zirconium nickel stannide half-Heusler; optB88-vdW; elastic constant C33 233 GPa; elastic constant C44 65.8 GPa; elastic constant C66 65.8 GPa
zinc-blende cadmium(II) sulfide [F-43m]; optB88-vdW; volume 25.7 Å³ per atom [measured: volume = 24.81 Å³/atom (diffraction)]
barium manganese trioxide (BaMnO3) [P6_3mc]; optB86b-vdW (remark: in its own antiferromagnetic order); net magnetic moment 0.00 μB per atom
CaZn2N2 [P-3m1]; revPBE+D3; lattice constant a 3.426 Å; lattice constant c 5.938 Å [measured: a = 3.464, c = 6.01 Å (powder X-ray diffraction)]
Pb2VO2(SeO3)2Cl [P2_1]; hybrid DFT (HSE06); volume 16.4 Å³ per atom [measured: volume = 15.75 Å³/atom (293 K, diffraction)]
NASICON-type RbTi2(PO4)3; revTPSS; elastic constant C33 223 GPa; elastic constant C44 80.4 GPa; elastic constant C66 50.7 GPa
Ba5In4Te4S7 [Imm2]; vdW-DF3-opt2; calculated least direct gap 1.16 eV [measured: band gap = 2.13 eV (optical absorption edge)]
AlCl3 [C2/m]; B3LYP (remark: it relaxed far from the starting structure); lattice constant a 6.063 Å; lattice constant b 10.500 Å; lattice constant c 9.986 Å; cell angle β 100.38 degrees [measured: a = 5.914, b = 10.234, c = 6.148 Å (diffraction structure refinement, on the paper's own axes)]
antimony selenide iodide (SbSeI) [Pnma]; PET-OMat, harmonic, on a structure that the potential relaxed and DFT didn't (remark: without LO-TO splitting); highest zone-center phonon frequency 211 cm⁻¹ [measured: SbSeI (Pnma): highest zone-centre phonon = 206 cm⁻¹ (film, Raman scattering)]
pyrite-type rhodium diselenide [Pa-3]; revPBE; lattice constant a 6.116 Å [measured: a = 6.002 Å (pyrite, 66.7 at.% Se, X-ray powder diffraction)]
Bi12TiO20 [I23]; hybrid DFT (HSE06); volume 16.3 Å³ per atom [measured: volume = 16.09 Å³/atom (293 K, diffraction)]
lithium tungsten oxide-I; vdW-DF-cx; lattice constant a 14.454 Å; lattice constant c 9.656 Å [measured: a = 14.376, c = 9.616 Å (powder X-ray diffraction)]
europium oxysulfate (Eu2O2(SO4)) [C2/c]; hybrid DFT (HSE06); spin moment of Eu 5.89 μB; spin moment of O 0.05 μB
Ba2BiFeS5 [Pnma]; hybrid DFT (HSE06); volume 27.3 Å³ per atom [measured: volume = 26.52 Å³/atom (293 K, diffraction)]
WOCl4 [I4]; LAK; volume 23.8 Å³ per atom [measured: volume = 23.94 Å³/atom (diffraction)]
Heusler Ru2MnGa; SCAN; spin moment of Mn 2.86 μB
Heusler Co2TiSi; B3LYP; spin moment of Co 1.31 μB; spin moment of Ti 0.29 μB
rock-salt calcium monotelluride [Fm-3m]; LAK; formation energy -1.76 eV per atom [measured: formation enthalpy = -65 kcal/mol (NaCl type, 298 K)]
rubidium tetrachlorocuprate(II) (Rb2CuCl4) [Cmce]; rVV10; formation energy -1.56 eV per atom
gallium(III) chloride (GaCl3) [C2/m]; r2SCANh; volume 31.1 Å³ per atom [measured: volume = 29.31 Å³/atom (diffraction)]
BaCuSeF [P4/nmm]; LAK; volume 21.3 Å³ per atom
defect chalcopyrite zinc indium telluride, at the r2SCAN+rVV10 geometry; HSE06 with spin-orbit coupling; calculated least direct gap 1.42 eV [measured: smallest direct gap = 1.87 eV (reflectivity)]
Cr3Si [Pm-3n]; HSE06+D3; spin moment of Cr 3.14 μB
Tl3AsSe3 [R3m]; DFT-PBEsol; formation energy -0.26 eV per atom
cubic disodium molybdate; revTPSS; formation energy -2.01 eV per atom [measured: formation enthalpy = -1466 kJ/mol, or -2.171 eV/atom (powder, 298.15 K, solution calorimetry in NaOH solution)]
thorium oxide telluride (ThOTe) [P4/nmm]; r2SCAN+rVV10; lattice constant a 4.129 Å; lattice constant c 7.642 Å [measured: a = 4.128, c = 7.558 Å (diffraction)]
CrAs [Pnma]; revTPSS; volume 15.1 Å³ per atom [measured: volume = 15.57 Å³/atom (diffraction)]
BiMn2O5 [Pbam], at the r2SCAN-D3 optimized geometry; hybrid DFT (HSE06) (remark: on the structure from r²SCAN+D3); electronic permittivity 6.36
Y3Fe5O12 [Ia-3d]; r2SCANh; spin moment of Fe 3.97 μB [measured: ordered moment = 3.75 μB (garnet, for Fe, octahedral (a) site, polarized neutron diffraction)]
EuRu4Sb12 [Im-3]; r2SCAN+D3; lattice constant a 9.289 Å [measured: a = 9.282 Å (filled skutterudite)]
L12 ErPt3; vdW-DF2; formation energy -1.11 eV per atom [measured: formation enthalpy = -370 kJ/mol, or -0.97 eV per atom (give or take 0.019, by direct synthesis calorimetry)]
B20 cobalt monosilicide; r2SCAN0; lattice constant a 4.423 Å [measured: a = 4.447 Å (FeSi type (B20), X-ray diffraction)]